First-principles data

PBEsol+SOC predicts that Co3PdN [Pm-3m] has a density of states within about 0.2 eV of the Fermi level of 1.064 states/eV per atom, a largest spin moment on one atom of 1.566 μB and a largest orbital moment on one atom, in size of 0.083 μB. Experiment gives Co3PdN (Pm-3m) an ordered moment of 1.2 μB (film, for Co, magnetometry).
rVV10 predicts that ordered AuAlSe0.5Te1.5 [P3m1] has a density of states within about 0.2 eV of the Fermi level of 0.759 states/eV per atom.
HSE06 predicts that Ag1 In1 Sn1 [I4mm] (remark: doubtful) has a density of states within about 0.2 eV of the Fermi level of 0.470 states/eV per atom and a mean Fermi velocity of 9.508 10⁵ m/s.
WC gives In1 Mg2 Rh3 [Cmmm] a density of states within about 0.2 eV of the Fermi level of 0.418 states/eV per atom.